| Formula | Space group | Case | experiment | Theory | Remark | Result |
|---|---|---|---|---|---|---|
| Mo3N2 | #167 | - | - | PET-OMat-S (machine-learned potential) | - | E_form -0.3 eV atom⁻¹ |
| ZnAs2 (zinc diarsenide) | #98 | lattice fixed to that of CdAs2 | unstrained ZnAs2 (P21/c): band gap 0.98 eV (300 K, exciton line in transmission plus binding energy) | M11 | - | calculated lowest direct band-gap energy E_dir 5.328 eV |
| HfZrPd3Ag | Imm2 | - | - | DFT (PBEsol) | - | E_form -0.7 eV atom⁻¹ |
| Y2ZnSnN4 | #6 | - | - | WC | doubtful: it includes the strain energy of another functional's geometry | E_form -0.8 eV atom⁻¹ |
| OBr2 | #141 | - | - | r2SCAN+D3(BJ) | - | volume 24 Å³ per atom |
| HfTaC2 | #59 | - | - | DFT (PBEsol) | - | E_form -0.9 eV atom⁻¹ |
| Nb4Mn | #87 | +3% equibiaxial strain in (001) | - | r2SCAN meta-GGA | - | frequency of the lowest Γ-point optical mode (negative values denote imaginary frequencies) 147.2 1/cm |
| MoAs2 (molybdenum diarsenide) | #12 | (001) biaxial strain, ε∥ = +1.6%, ε⊥ = 0 | - | r2SCAN meta-GGA | - | DOS near EF (about ±0.2 eV) 0.372 states/eV per atom; E_strained − E_unstrained 8.975 meV atom⁻¹; average in-plane stress (σxx + σyy)/2 (tensile > 0) 5.011 GPa |
| W2SeSTe2 | P1 | - | - | HSE06+D3(BJ) | - | bulk modulus K 63 GPa |
| Nb2Fe | #140 | - | - | OFR2 | - | DOS near EF (about ±0.2 eV) 1.042 states/eV per atom |
| Ga2AlN2As | #8 | - | - | r2SCAN meta-GGA | - | transverse acoustic velocity vT in polycrystalline form 3.936 km/s; Debye temperature (elastic) 538.2 K |
| Ga2O3 | R3m | - | Ga2O3 (C2/m): band gap 4.8 eV | r2SCAN meta-GGA | - | calculated Eg 2.6 eV |
| CaCu4In | #216 | -1.5% strain applied along the [001] axis | - | r2SCAN meta-GGA | - | volume 15 Å³ per atom |
| Au2Ag8InSb | #12 | - | - | HSE06 hybrid DFT | - | volume 19 Å³ per atom |
| In2SnTeO8 | #65 | under an applied pressure of 6 GPa | - | HSE06 hybrid DFT | - | a-axis length 6.580 Å; b lattice parameter 6.848 Å; c lattice constant 6.362 Å; ρ_calc 6.997 g/cm³; average nearest-neighbor distance 1.950 Å; shortest Sn–neighbor distance in the first coordination shell 1.953 Å |
| CTi2 | #164 | - | - | DFT (PBEsol) | - | c-axis resistivity–mean free path product 27.59 10⁻¹⁶ Ω m² |
| Y2Pd2O5 | #84 | - | - | WC | doubtful: it includes the strain energy of another functional's geometry | E_form -2.3 eV atom⁻¹ |
| SbGa3P3As | #160 | - | - | HISS | - | calculated Eg 0.0 eV |
| Cu2In3 | #164 | lattice fixed to that of Ni2In3 | - | SCAN | - | DOS near EF (about ±0.2 eV) 0.319 states/eV per atom |
| MgIn2HfO6 | #146 | - | - | DFT-LDA | doubtful: it includes the strain energy of another functional's geometry | E_form -2.7 eV atom⁻¹ |
| Hg2GaAl | C2/m | - | - | rMS-RPBEl | - | volume 21 Å³ per atom |
| BaCdOTe | #186 | - | - | DFT (PBEsol) | - | CBM effective mass 0.18 m_e |
| RhIrNi2Al4 | #25 | - | - | HSE06 hybrid DFT | - | calculated Eg 0.0 eV |
| VNb2C2 | #166 | - | - | HSE06 hybrid DFT | - | calculated Eg 0.0 eV |
| wurtzite aluminium nitride | - | sheared by +4.5% between the [1-100] and [11-20] axes | - | PBEsol+D3(BJ) | - | E_strained − E_unstrained 7.638 meV atom⁻¹; stress in shear 5.257 GPa |
| CsKBi2O5 | #1 | - | - | EV93 | doubtful | reciprocal of the direction-averaged inverse hole effective mass 1.389 m_e |
| ZnCd4SeTe4 | #44 | - | - | AM05 | - | frequency of the lowest Γ-point optical mode (negative values denote imaginary frequencies) 24.39 1/cm |
| K2NaIrH6 | #225 | +0.8% equibiaxial strain in (110) | - | DFT (PBEsol) | without LO-TO splitting | top zone-centre optical mode 2026 1/cm |
| AlVO4 | Fd-3m | - | - | DFT (PBEsol) | - | bulk modulus K 196 GPa |
| Ti2RhN | #166 | - | - | PET-OMat-S (machine-learned potential) | - | Voigt–Reuss–Hill shear modulus 92.44 GPa; Hill-averaged Young's modulus 240.8 GPa; single-crystal elastic constant C11 366.7 GPa; single-crystal elastic constant C12 111.2 GPa; single-crystal elastic constant C13 110.6 GPa; single-crystal elastic constant C33 439.7 GPa |
| Ca3LaFe4C4 | #107 | -1% equibiaxial strain in (100) | - | HISS | - | volume 16 Å³ per atom |
| In3Ga2As4P | #160 | - | - | DFT (PBEsol) | without LO-TO splitting | top zone-centre optical mode 320 1/cm |